{"formula": "defect pyrochlore sodium metatantalate", "expt.": "NaTaO3 (orthorhombic perovskite, Pnma): formation enthalpy = -1378 kJ/mol (powder, 298 K, oxide melt solution calorimetry with thermochemical cycle)", "xc": "r²SCAN", "formation enthalpy [eV/atom]": -2.79}
{"formula": "scheelite-type lutetium orthoarsenate", "expt.": "LuAsO4 (I41/amd): volume = 12.53 Å³/atom (diffraction)", "xc": "r²SCAN", "mean atomic volume [Å³ per atom]": 11.2}